With r²SCAN, we obtain for KLaCl₄ [P4/mmm] (constrained to the KLaBr₄ lattice) an elastic modulus C33 of 20.13 GPa, an elastic modulus C44 of 3.22 GPa and a ν_VRH of 0.239.
With HSE12s, we obtain for YScO3 [Pnma] (-2% uniaxial strain along [001]) a calculated direct band gap of 6.833 eV and a median energy of optical transitions of 10.79 eV.
With GGA-PBEsol, we obtain for Ba2GaNbO6 [P4/mmm] (-0.8% uniaxial strain along [100]) (remark: without LO-TO splitting) a top zone-centre optical mode of 685 cm⁻¹.
Calculations on Ga₄SiC₄ [P6₃mc] (constrained to the Al₄SiC₄ lattice) with GGA-PBEsol yield a Hill shear modulus of 127.6 GPa, a VRH Young's modulus of 316.6 GPa, an elastic modulus C11 of 394.3 GPa, an elastic modulus C12 of 139.1 GPa and an elastic modulus C13 of 86.41 GPa.
With r²SCAN, we obtain for Sc₂CuC₂ [C2/m] a D(E) averaged from about 0.2 eV below to about 0.2 eV above EF of 0.361 states/eV per atom.
With GGA-PBEsol, we obtain for PbCu2O3 [Cmmm] an enthalpy of formation of -0.68 eV atom⁻¹.
With PET-OMat-S (machine-learned potential), we obtain for Ti₃Nb₃Pd₂ [R32] (remark: without LO-TO splitting) a top zone-centre optical mode of 288 cm⁻¹.
With SevenNet-l3i5 (machine-learned potential), we obtain for Ba₂AuCuBi₂ [P6̄m2] (6 GPa) a volume per atom of 28.9 A^3/atom.
Calculations on V₂Pd₃Pt₃ [Fmmm] with HSE yield a D(E) averaged from about 0.2 eV below to about 0.2 eV above EF of 0.476 states/eV per atom, a spin polarization ratio near the Fermi energy of 32.74 %, a Hill shear modulus of 97.47 GPa, a VRH Young's modulus of 252.4 GPa, a maximum site-projected spin moment of 1.983 μ_B and a ν_VRH of 0.295.
With v2-sregTM, we obtain for AgCu [P4/mmm] a reflectance R at λ = 589 nm of 77.61 %, a n at 589 nm of 0.746, an extinction coefficient κ (λ = 589 nm) of 3.207, a n at 193 nm of 1.078 and an extinction coefficient κ (λ = 193 nm) of 1.323.
Calculations on anti-CdI2-type Ta₂C with OFR2 yield a volume per atom of 13.7 A^3/atom. When Ta2C (P-3m1) is measured, the volume is 13.77 Å³/atom (293 K, diffraction).
Calculations on RuO₄ [C2/c] with PBEsol0 yield a photon energy at which the absorption coefficient reaches 10 μm⁻¹ of 4.370 eV, a reflectance R at λ = 589 nm of 15.94 %, a n at 589 nm of 2.329, an extinction coefficient κ (λ = 589 nm) of 0.000, a n at 193 nm of 1.571 and an extinction coefficient κ (λ = 193 nm) of 0.486.